Calculated properties

delafossite copper(I) aluminate in No. 166, biaxial ε∥ = +2%, (101̄0) plane / DFT (PBEsol) / cell volume per atom 10.2 Å³ per atom [experiment: unstrained CuAlO2 (R-3m): volume 10.04 Å³/atom (diffraction)]
tetragonal V-Mn compound VMn₂ in No. 139 / BLYP / cell volume per atom 11.9 Å³ per atom
rhombohedral La-Pd-Cu-Zn compound LaPdCuZn in No. 160, biaxial ε∥ = -3.6%, (112̄0) plane / HSE06 hybrid DFT (remark: doubtful) / strain-induced change in total energy 21.87 meV/atom
hexagonal Ca-Ni-Zn compound CaNiZn₄ in No. 187 / r2SCAN meta-GGA / cell volume per atom 16.2 Å³ per atom
orthorhombic Mn-Fe-Pd compound Mn₂FePd in No. 25, at 4 GPa / WC / net magnetization 2.57 Bohr magnetons per atom
monoclinic KYSeS in No. 12 / r2SCAN meta-GGA / average high-frequency dielectric constant 4.624 / directionally averaged long-wavelength refractive index 2.150
orthorhombic ordered Sn₀.₂₅Si₀.₇₅ in No. 63 / DFT (PBEsol) / cell volume per atom 23.1 Å³ per atom
cubic Sr₃GeO₅ in No. 215, at 5 GPa / r²SCAN+D3(BJ) / calculated direct band gap 2.964 eV
monoclinic ordered InSn₀.₅Ge₀.₅Se₂ in No. 10 / r2SCAN meta-GGA / heat of formation -0.38 eV per atom
tetragonal Mg-Ti-Ga compound MgTiGa₂ in No. 123, uniaxially strained by +1.6% along [001], zero transverse strain / r2SCAN meta-GGA / mean density of states in a window of roughly ±0.2 eV centred on EF 0.349 states/eV per atom / average Fermi velocity 5.601 10⁵ m/s / strain-induced change in total energy 2.374 meV/atom / longitudinal stress in uniaxial tension (+) or compression (−) 2.876 GPa
RbAgCdTe2 in I-4m2 / WC / conduction-band effective mass 0.12 m₀
InGa2Sb3 in P63mc / PET-OMAD-S (machine-learned potential) / cell volume per atom 30.5 Å³ per atom
γ-gallium(II) selenide in No. 160, +1.6% uniaxial deformation along [112̄0] / r²SCAN+D3(BJ) / cell volume per atom 24.7 Å³ per atom [experiment: unstrained GaSe (P63/mmc): volume 24.13 Å³/atom (diffraction)]
Ba4Zr3PbO12 in Im-3m, +1.6% uniaxial strain along [111], other dimensions held / DFT (PBEsol) / lowest optical phonon frequency at Γ (imaginary shown as negative) -33.06 cm-1
trigonal Zr₂SnS₅Se in No. 156 / DD-r²SCANH / calculated direct band gap 2.010 eV
tetragonal ordered ZnS₀.₄Se₀.₄Te₀.₂ in No. 119 / PET-OMat-S (machine-learned potential) / cell volume per atom 23.3 Å³ per atom
monoclinic Y-Co-Rh-Pb compound Y₂Co₂RhPb in No. 12 / DFT (PBEsol) / calculated band gap 0.00 eV
hexagonal AgZr₄InC₂ (silver zirconium indium carbide) in No. 187 / HSE06 hybrid DFT / lowest optical phonon frequency at Γ (imaginary shown as negative) 50.26 cm-1
orthorhombic barium silicide, biaxial ε∥ = -0.8%, (010) plane / DFT (PBEsol) / calculated direct band gap 0.694 eV [experiment: BaSi2 (Pnma): smallest direct gap 1.39 eV (film, 500 nm, 295 K, direct absorption edge from photocurrent spectrum)]
TaTi2Mo5 in I4/mmm / r2SCAN meta-GGA / cell volume per atom 15.9 Å³ per atom
tetragonal Pt-Ag-Au compound Pt₂AgAu₅ in No. 139 / LAK / calculated band gap 0.00 eV
zinc-blende HgSe in F-43m, -1% biaxial strain in the (111) plane / DFT (PBEsol) / calculated band gap 0.00 eV [experiment: unstrained HgSe (F-43m): band gap 0.0 eV (zero-gap material)]
monoclinic ordered Ba₁.₅Sr₀.₅AuO₂I in No. 8 / DFT (PBEsol) / G_Hill 14.57 GPa / Young's modulus E in the Hill approximation 39.36 GPa / largest normal-mode wavenumber at the simulation cell's Brillouin-zone center 586.4 cm-1 / mixing enthalpy with respect to R3̄m Ba₂AuO₂I and R3̄m Sr₂AuO₂I 4.696 meV/atom / Poisson's ratio νH in the Hill approximation 0.351 / isotropic aggregate VP 3.183 km/s
Al4PAs3 in Amm2 / PET-OMAD-S (machine-learned potential) / lowest optical phonon frequency at Γ (imaginary shown as negative) 66.81 cm-1 / average κL at room temperature 43.06 W/(m K) / average κL at room temperature (isotopically pure) 43.06 W/(m K)